Calculated properties

DFT-PBEsol run on beta-Sn [No. 141] finished: (ρλ)_ab = 7.852 10⁻¹⁶ Ω m², product of resistivity and electron mean free path along the c direction = 8.848 10⁻¹⁶ Ω m²
DFT-PBE run on 1T-LiTiS2 [P-3m1] finished: (ρλ)_ab = 10.64 10⁻¹⁶ Ω m², product of resistivity and electron mean free path along the c direction = 66.66 10⁻¹⁶ Ω m²
DFT-PBEsol run on hexagonal Ti [No. 191], -1.5% biaxial strain parallel to (0001) finished: (ρλ)_ab = 11.49 10⁻¹⁶ Ω m², product of resistivity and electron mean free path along the c direction = 13.53 10⁻¹⁶ Ω m², ΔE vs. the undeformed cell = 6.216 meV per atom, average in-plane stress (tensile positive) = -4.145 GPa
DFT-PBEsol run on trigonal intermetallic Ti2Mo [No. 164], constrained to the W2Mo lattice finished: (ρλ)_ab = 9.661 10⁻¹⁶ Ω m², product of resistivity and electron mean free path along the c direction = 5.139 10⁻¹⁶ Ω m²
DFT-PBEsol run on hexagonal ZrWSi2 (zirconium tungsten silicide) [No. 187] finished: (ρλ)_ab = 9.854 10⁻¹⁶ Ω m², product of resistivity and electron mean free path along the c direction = 12.15 10⁻¹⁶ Ω m²
DFT-PBEsol run on hcp Li [No. 194], uniaxial strain ∥ [0001]: +3%, transverse dimensions constant finished: (ρλ)_ab = 9.360 10⁻¹⁶ Ω m², product of resistivity and electron mean free path along the c direction = 10.77 10⁻¹⁶ Ω m²
DFT (r2SCAN) run on tetragonal intermetallic RhCuIn2 [No. 123] finished: (ρλ)_ab = 13.20 10⁻¹⁶ Ω m², product of resistivity and electron mean free path along the c direction = 9.025 10⁻¹⁶ Ω m²
DFT-PBEsol run on tetragonal intermetallic TiWIrCu [No. 99] finished: (ρλ)_ab = 11.13 10⁻¹⁶ Ω m², product of resistivity and electron mean free path along the c direction = 17.71 10⁻¹⁶ Ω m²
DFT (LDA) run on Pd [Fm-3m], +1.2% uniaxial strain along [001] finished: (ρλ)_ab = 4.061 10⁻¹⁶ Ω m², product of resistivity and electron mean free path along the c direction = 4.017 10⁻¹⁶ Ω m², ΔE vs. the undeformed cell = 0.674 meV per atom, uniaxial stress σ (positive in tension) = 1.202 GPa
AM05 run on bct In finished: (ρλ)_ab = 6.718 10⁻¹⁶ Ω m², product of resistivity and electron mean free path along the c direction = 7.542 10⁻¹⁶ Ω m²
DFT (r2SCAN) run on hexagonal HfTaN2 (hafnium tantalum nitride) [No. 187] finished: (ρλ)_ab = 19.78 10⁻¹⁶ Ω m², product of resistivity and electron mean free path along the c direction = 8.207 10⁻¹⁶ Ω m²
DFT-PBEsol run on infinite-layer CaCuO2, at a pressure of 20 GPa finished: (ρλ)_ab = 11.14 10⁻¹⁶ Ω m², product of resistivity and electron mean free path along the c direction = 401.4 10⁻¹⁶ Ω m²
DFT (LDA) run on rock-salt TaC [Fm-3m], +0.8% biaxial strain in the (001) plane finished: (ρλ)_ab = 6.929 10⁻¹⁶ Ω m², product of resistivity and electron mean free path along the c direction = 6.980 10⁻¹⁶ Ω m², ΔE vs. the undeformed cell = 3.546 meV per atom, average in-plane stress (tensile positive) = 6.613 GPa
DFT-PBEsol run on fluorite-type AuGa2, +1.5% biaxial strain parallel to (001) finished: (ρλ)_ab = 9.805 10⁻¹⁶ Ω m², product of resistivity and electron mean free path along the c direction = 10.99 10⁻¹⁶ Ω m², average in-plane stress (tensile positive) = 1.338 GPa
DFT-PBEsol run on NiAs-type PtSn [P63/mmc] finished: (ρλ)_ab = 8.476 10⁻¹⁶ Ω m², product of resistivity and electron mean free path along the c direction = 16.11 10⁻¹⁶ Ω m²
DFT (r2SCAN) run on δ′-NbN [No. 194], -2% biaxial strain parallel to (0001) finished: (ρλ)_ab = 31.44 10⁻¹⁶ Ω m², product of resistivity and electron mean free path along the c direction = 22.46 10⁻¹⁶ Ω m², ΔE vs. the undeformed cell = 21.32 meV per atom, average in-plane stress (tensile positive) = -16.48 GPa
DFT-PBEsol run on B11 TiCu, at a pressure of 3 GPa finished: (ρλ)_ab = 9.285 10⁻¹⁶ Ω m², product of resistivity and electron mean free path along the c direction = 13.62 10⁻¹⁶ Ω m²
DFT-PBEsol run on D022 NbPd3 [No. 139] finished: (ρλ)_ab = 11.78 10⁻¹⁶ Ω m², product of resistivity and electron mean free path along the c direction = 18.35 10⁻¹⁶ Ω m²
DFT-PBEsol run on AlCu3 [P-6m2], on the lattice of NiCu3 finished: (ρλ)_ab = 9.059 10⁻¹⁶ Ω m², product of resistivity and electron mean free path along the c direction = 8.906 10⁻¹⁶ Ω m²
DFT-PBEsol run on rhombohedral ZrNbC (zirconium niobium carbide) [No. 160], constrained to the TiNbC lattice finished: (ρλ)_ab = 9.707 10⁻¹⁶ Ω m², product of resistivity and electron mean free path along the c direction = 9.077 10⁻¹⁶ Ω m²
DFT-PBEsol run on hexagonal SrSi2 (strontium silicide) [No. 191] finished: (ρλ)_ab = 8.356 10⁻¹⁶ Ω m², product of resistivity and electron mean free path along the c direction = 25.50 10⁻¹⁶ Ω m²
DFT (LDA) run on hcp Sc finished: (ρλ)_ab = 13.34 10⁻¹⁶ Ω m², product of resistivity and electron mean free path along the c direction = 5.042 10⁻¹⁶ Ω m²
DFT-PBE run on EuGe2-type CaSi2 [P-3m1] finished: (ρλ)_ab = 30.22 10⁻¹⁶ Ω m², product of resistivity and electron mean free path along the c direction = 53.92 10⁻¹⁶ Ω m²
DFT-PBEsol run on B2 YZn, uniaxially strained by +1.5% along [001] finished: (ρλ)_ab = 11.45 10⁻¹⁶ Ω m², product of resistivity and electron mean free path along the c direction = 9.840 10⁻¹⁶ Ω m², ΔE vs. the undeformed cell = 0.696 meV per atom, uniaxial stress σ (positive in tension) = 0.743 GPa
DFT-PBEsol run on AlB2-type ZrB2 finished: (ρλ)_ab = 22.22 10⁻¹⁶ Ω m², product of resistivity and electron mean free path along the c direction = 25.13 10⁻¹⁶ Ω m², ν_VRH = 0.133, polycrystalline longitudinal sound velocity = 9.639 km/s, isotropic aggregate V_S = 6.274 km/s, θ_D^el = 948.2 K [experiment: Poisson's ratio = 0.144 (AlB2 type), Debye temperature = 910 K]
DFT-PBEsol run on TiWN [I41md] finished: (ρλ)_ab = 12.21 10⁻¹⁶ Ω m², product of resistivity and electron mean free path along the c direction = 14.41 10⁻¹⁶ Ω m², ν_VRH = 0.292, polycrystalline longitudinal sound velocity = 6.181 km/s, isotropic aggregate V_S = 3.350 km/s, θ_D^el = 489.8 K
DFT-PBEsol run on rock-salt LaS [Fm-3m], +1% biaxial strain in the (001) plane finished: (ρλ)_ab = 11.28 10⁻¹⁶ Ω m², product of resistivity and electron mean free path along the c direction = 10.69 10⁻¹⁶ Ω m², ΔE vs. the undeformed cell = 3.585 meV per atom, average in-plane stress (tensile positive) = 2.254 GPa
DFT (LDA) run on AgCuRu [P3m1] finished: (ρλ)_ab = 5.619 10⁻¹⁶ Ω m², product of resistivity and electron mean free path along the c direction = 10.13 10⁻¹⁶ Ω m²
DFT-PBEsol run on 4H-Ag, at a pressure of 5 GPa finished: (ρλ)_ab = 8.268 10⁻¹⁶ Ω m², product of resistivity and electron mean free path along the c direction = 8.562 10⁻¹⁶ Ω m²
DFT (r2SCAN) run on HfNbC2 [P4/mmm], 1 + 1 superlattice finished: (ρλ)_ab = 10.86 10⁻¹⁶ Ω m², product of resistivity and electron mean free path along the c direction = 8.980 10⁻¹⁶ Ω m², ν_VRH = 0.196, polycrystalline longitudinal sound velocity = 7.353 km/s, isotropic aggregate V_S = 4.521 km/s, θ_D^el = 652.1 K
DFT (r2SCAN) run on trigonal ZrWN (zirconium tungsten nitride) [No. 156] finished: (ρλ)_ab = 13.65 10⁻¹⁶ Ω m², product of resistivity and electron mean free path along the c direction = 12.11 10⁻¹⁶ Ω m²
DFT-PBEsol run on CaF2-type CoSi2, uniaxially strained by -2% along [001] finished: (ρλ)_ab = 8.987 10⁻¹⁶ Ω m², product of resistivity and electron mean free path along the c direction = 9.535 10⁻¹⁶ Ω m², ΔE vs. the undeformed cell = 2.454 meV per atom, uniaxial stress σ (positive in tension) = -3.168 GPa